Calculated properties

- perovskite potassium nickel trifluoride: DFT (PBEsol) maximum local spin moment 1.500 μB; vs lab value: ordered moment 2.2 μB (perovskite, for Ni)
- β-quartz beryllium fluoride, point defect Ga$_\text{Be}$, 1 in 9: DFT (PBEsol) (remark: doubtful) maximum local spin moment 0.160 μB
- Al$_4$InSb$_5$ (Cm, #8), neutral point defect V$_\text{Al}$ (site 1 of 4), 30-atom cell: revTPSS maximum local spin moment 0.097 μB
- Fe$_2$BiTiO$_6$ (R3, #146): DFT (PBEsol) (remark: not the ground state) maximum local spin moment 3.742 μB
- FeCo (P$\bar{6}$m2, #187): DFT (PBE) (remark: doubtful) maximum local spin moment 0.110 μB; vs lab value: Fe0.5Co0.5 (alloy): ordered moment 2.9 μB (for Fe, neutron diffraction)
- Bi2FeAlO6 (R3): LAK maximum local spin moment 4.131 μB
- y-yttrium pyrosilicate, point defect Al$_\text{Si}$ (site 2 of 2), 1 in 8: DFT (PBEsol) maximum local spin moment 0.104 μB
- chromium(II,III) fluoride (C2/c, #15): r²SCAN+rVV10 maximum local spin moment 3.038 μB; vs lab value: ordered moment 3.59 μB (for Cr, 2 K, neutron powder diffraction)
- LiCrTiO4 (Imma): DFT (PBEsol) maximum local spin moment 2.195 μB
- NiIBr, sheet: hybrid DFT (HSE06) maximum local spin moment 1.515 μB
- W2MoReSeS7, sheet: DFT (PBEsol) maximum local spin moment 0.318 μB
- Ni$_3$LiNa$_2$O$_6$ (P$\bar{1}$, #2), (0 0 1) surface, 12.4 Å film: DFT (PBE) maximum local spin moment 0.820 μB